MACE-MPA-0 (machine-learned potential) run on Al2TaNbO8 [Immm] finished: volume = 11 Å³ per atom
DFT-LDA run on ZrO2 [P42/nmc], +2% uniaxial strain along [110] finished: computed smallest direct gap = 3.882 eV [observed: ZrO2 (tetragonal, P42/nmc): smallest direct gap = 5.87 eV (film, nanostructure, 5 nm layers in Al2O3 nanolaminate, Al2O3 absorption subtracted, optical transmission and reflection)]
PET-OMAD-S (machine-learned potential) run on BiSbTe3 [Immm] finished: volume = 32 Å³ per atom
GLLB-SC run on ordered W0.5Mo0.5S2 [P-3m1], fixed WMoSe4 cell finished: computed band gap = 0.6 eV [observed: unstrained W0.5Mo0.5S2 (alloy, P63/mmc): band gap = 1.4 eV (photoluminescence at ambient conditions)]
DFT (PBE) run on Sr2ZrSnO6 [P4/m] finished: mean electron effective mass = 0.43 electron masses
PBE+U run on KCoVO4 [Pnma] finished: formation energy = -2.0 eV per atom
PET-OMat-S (machine-learned potential) run on Zr3Mo4CrN8 [P3m1] finished: volume = 11 Å³ per atom
DFT (PBE) run on ordered Cs0.5K0.5Br [P-3m1] finished: static dielectric constant = 6